formula, symmetry, case, method, remark, volume per atom [Å^3/atom], expt.
titanium niobium silicide (Ti₂NbSi₂), P4/mbm, -3% uniaxial strain parallel to [110], HSE12s+SOC, -, 15.0, -
francium rubidium hydride (Fr₂RbH₃), I4/mmm, -, r²SCAN, -, 32.1, -
lanthanum gold silicide (La₂AuSi), Pmmm, -, MACE-MPA-0 (machine-learned potential), doubtful: it relaxed to a cell whose proportions differ from the given one's by over 8%, 26.4, -
intermetallic TiAu₅, P6̄2m, -, r²SCAN, -, 17.1, -
chalcopyrite AgAlTe₂, -, -, r²SCAN, -, 30.7, volume = 29.31 Å³/atom (diffraction)
L12 Ag₃Mg, Pm3̄m, -, r2SCAN+D3(BJ), -, 17.0, volume = 17.34 Å³/atom (diffraction)
HfTiBS, P6₃mc, -, rev-vdW-DF2, -, 14.5, -
ordered Mg₀.₅Cd₀.₂₅Zn₀.₂₅O, Cm, -, MACE-MPA-0 (machine-learned potential), -, 13.3, -
TiNiSi, P4/nmm, -, SCAN, -, 13.1, TiNiSi (Pnma): volume = 13.19 Å³/atom (diffraction)
ordered PbSe₀.₅Te₀.₅, R3̄m, -1.5% (0001) biaxial strain, HISS+SOC, -, 30.9, -
intermetallic Ta₅Cu, P4/mmm, -, LDA, -, 16.2, -
ordered AlP₀.₅As₀.₂₅Sb₀.₂₅, R3m, external pressure of 8 GPa, r2SCAN+D3(BJ), -, 21.0, -
ordered Y₂Hf₀.₅Zr₀.₅Zn₃, C2/m, -, r2SCAN+SOC, -, 20.9, -
RbCu₃TeSe, P3m1, -, MACE-MPA-0 (machine-learned potential), -, 30.1, -
Mg₃Te₂Se, Immm, -, vdW-DF2, -, 26.4, -
ordered KCl₀.₅Br₀.₅, P4/mmm, -, GGA-PBEsol, -, 33.0, -
PbGe₂Si₃N₈, R3̄m, -, LDA, -, 9.7, -
rubidium lead thallium bromide (RbPbTlBr₆), P312, +0.75% (112̄0) biaxial strain, GGA-PBEsol, -, 39.7, -
tin silicide (Sn₂Si), P3m1, -, GGA-PBEsol, -, 29.4, -
intermetallic Sc₂RuNi, P4/mmm, -, LDA, -, 15.0, -
sodium yttrium silver iodide (Na₂YAgI₆), R3, -, WC, -, 38.0, -
intermetallic MnGa₁₂, Im3̄, -, HSE, doubtful, 17.8, -
ordered Cd₀.₅Zn₀.₅S, R3m, -, GGA-PBEsol, -, 21.9, -
calcium copper oxide (CaCu₂O₄), Pmna, -, PET-OMAD-S (machine-learned potential), -, 12.1, -